Crystal & Space group & Case & Theory & Remark & Result & lab value \\
\hline
Co2HfSi2 & I4/mmm & +2.4% biaxial strain in the (001) plane, other dimensions held & PET-OMat-S (machine-learned potential) & - & strain energy 19.35 meV atom⁻¹; average in-plane stress (tensile positive) 9.093 GPa & - \\
ScTaO₄ (scandium orthotantalate) & Cmc2₁, #36 & pressure: 10 GPa & GGA-PBEsol & - & volume 11.6 Å³ per atom & - \\
cubic perovskite caesium calcium chloride & - & +3% (110) biaxial strain, out-of-plane dimension fixed & LDA & - & lowest Γ-point phonon frequency excluding acoustic modes (imaginary reported as negative) 31.90 cm⁻¹ & - \\
AlB₃N₄ & Imm2, #44 & - & LDA & - & volume 9.6 Å³ per atom & - \\
ordered NiGe₀.₁₂₅Si₀.₈₇₅ & Pm, #6 & +3% equibiaxial strain in (100) & r²SCAN & - & volume 12.4 Å³ per atom & - \\
WC-type niobium(III) nitride & P6̄m2, #187 & uniaxial [11̄00] strain of +3%, laterally clamped & PET-MAD-S 1.6 (machine-learned potential) & without LO-TO splitting & top zone-centre optical mode 512 cm⁻¹ & - \\
CsInTi2O6 & I-42m & at 4 GPa & GGA-PBE & - & unit-cell parameter a 5.560 Å; length of lattice vector c 7.881 Å; calculated density 5.991 g/cm3; mean nearest-neighbor separation 2.104 Å; average Cs-site bond length (12 nearest neighbors) 2.821 Å & - \\
Nb₂CN & Fd3̄m, #227 & - & GGA-PBEsol & - & calculated density 8.140 g/cm3; mean nearest-neighbor separation 2.190 Å; unit-cell parameter a 8.843 Å & - \\
wurtzite boron monophosphide & - & +2% equibiaxial strain in (0001) & GGA-PBE & - & unit-cell parameter a 3.262 Å; length of lattice vector c 5.294 Å; calculated density 2.844 g/cm3; mean nearest-neighbor separation 1.990 Å; shortest P–X distance (X in the first shell) 1.990 Å; longest P bond length in the first coordination shell 1.995 Å & unstrained BP (diamond-like, F-43m): density 2.966 g/cm³ \\
CdGa₂O₄ (cadmium gallium oxide) & R3m, #160 & [11̄00]–[0001] shear strain: +3% & GGA-PBEsol & - & computed band-gap energy 1.42 eV & unstrained CdGa2O4 (Fd-3m): band gap 3.5 eV (powder, diffuse reflectance) \\
Cd₂PI & R3m, #160 & uniaxial [11̄00] strain of +3%, laterally clamped & PET-OMat-S (machine-learned potential) & - & strain energy 5.085 meV atom⁻¹; longitudinal stress in uniaxial tension (+) or compression (−) 1.575 GPa & - \\
ilmenite-type calcium metastannate & - & +0.5% [0001] uniaxial strain & GGA-PBEsol & - & lowest Γ-point phonon frequency excluding acoustic modes (imaginary reported as negative) 151.1 cm⁻¹; mean electronic dielectric constant ε∞ 3.881; zero-frequency electronic refractive index (directional average) 1.970; optical anisotropy Δn (ne − no) -0.090 & - \\